Calculated properties

Crystal & Space group & Case & experiment & Functional & Calculated direct gap E$_{g}$,dir [eV] \\
\hline
TiSiC$_{2}$ & No. 186 & under uniaxial strain of +0.8% in the [0001] direction & - & GLLB-SC & 1.998 \\
LiInO2 & I41/amd & -2% uniaxial strain along [001] & - & HSE06@PBE & 4.107 \\
MgS$_{2}$ & No. 166 & starting from the C2/m structure & - & r2SCAN meta-GGA & 1.431 \\
ordered Ca$_{0.5}$Sr$_{0.5}$PbO$_{3}$ & No. 123 & fixed CaSrTi$_{2}$O$_{6}$ cell & - & optB88-vdW & 0.577 \\
titanium dioxide & No. 152 & - & TiO2 (anatase, I41/amd): smallest direct gap 3.98 eV (experiment quoted from earlier work) & DFT (PBE) & 3.399 \\
ordered InAl$_{0.5}$Ga$_{0.5}$O$_{3}$ & No. 146 & - & - & mBJ & 3.827 \\
Cd$_{2}$ZnF$_{6}$ & No. 164 & - & - & GW (G0W0 from PBEsol) & 6.147 \\
CsPbSnF5 & Fmmm & - & - & HSE06@PBE & 4.361 \\
ScGe2TaO6 & Amm2 & - & - & DFT (PBE) & 3.072 \\
ordered Sn$_{0.75}$Si$_{0.25}$O$_{2}$ & No. 65 & - & - & GW (G0W0 from PBEsol) & 2.983 \\
ordered Ge$_{0.5}$Si$_{0.5}$O$_{2}$ & No. 3 & under uniaxial strain of -1.5% in the [001] direction & - & HSE06@PBE & 6.417 \\
ZnSiN2 & R3m & +1.5% biaxial strain in the (0001) plane, other dimensions held & - & PBE0@PBE & 2.569 \\